DFT results

According to MACE-MPA-0 (machine-learned potential), tetragonal GeSc2Se2Te2 [I-4m2] (+0.75% equibiaxial strain in (001)) has a volume of 27.0 Å³/atom.
At the AM05 level, MgZn3O4 [I-42m] (+2.4% biaxial strain in the (001) plane) shows a volume of 12.0 Å³/atom.
At the r2SCAN meta-GGA level, Au (gold) shows a volume of 17.6 Å³/atom. As measured, it has a volume of 16.88 Å³/atom (293 K, diffraction).
According to EAM (force field), Fe2CoPd [P4/mmm] has a volume of 12.4 Å³/atom.